Formula  Symmetry  Case  Theory  Result  measured
Sn3GeS4  P2/c  on the lattice of Sn3GeSe4  PBEsol  calculated band gap 0.0 eV  Ge0.25Sn0.75S (Pnma): band gap 1.27 eV (nanostructure, diffuse reflectance)
monoclinic HfNbSi4C6  Cm, monoclinic  -  r²SCAN  reflectance at 589 nm 27.39 %; refractive index at 589 nm 3.161; imaginary refractive index (589 nm) 0.314; refractive index at 193 nm 2.007; imaginary refractive index (193 nm) 1.529  -
orthorhombic CoNi3Al2  Pmmm, orthorhombic  spins 120° spiral  PBEsol  magnetization M 0.0 μB/atom  -
orthorhombic MgHf2O5  Cmcm, orthorhombic  on the lattice of MgNb2O5  r²SCAN  median optical transition energy E_med 10.16 eV  -
monoclinic BaTi2O5  C2/m, monoclinic  -  PBEsol  CBM effective mass 0.82 m_e  -
tetragonal Ba2Au4InSi3  P-4m2, tetragonal  -  HSE06  E_f -0.4 eV per atom  -
tetragonal LiCu2AgZrSe4  P-42m, tetragonal  +1.5% shear strain between [001] and [100]  HSE06  avg. NN distance rNN 2.538 Å; shortest Ag–X distance (X in the first shell) 2.701 Å; longest Ag–X distance (X = first-shell neighbor) 2.706 Å  -
Sr3As2  Immm  -  r²SCAN  E_f -1.3 eV per atom  Sr3As2 (phase not stated): formation enthalpy -147.3 kcal/mol, or -1.278 eV/atom (298 K)
tetragonal Cu2NiSn  P4/nmm, tetragonal  -  PET-OMat-S (machine-learned potential)  softest optical mode frequency at q = 0 (negative if unstable) 91.27 cm-1  -
cubic CoNi  Pm-3m, cubic  -  PET-OMat-S (machine-learned potential)  V/N 11 Å^3/atom  -
tetragonal In4Al2Sb3As3  P-4m2, tetragonal  +2.4% biaxial strain in the (001) plane  PET-OMat-S (machine-learned potential)  V/N 31 Å^3/atom  -
rhombohedral Ag3Mn3VS8  R-3m, rhombohedral  on the lattice of Ag3Mn3VSe8  PBEsol  avg. NN distance rNN 2.525 Å; mean first-shell distance ⟨R⟩ for the S site 2.631 Å  -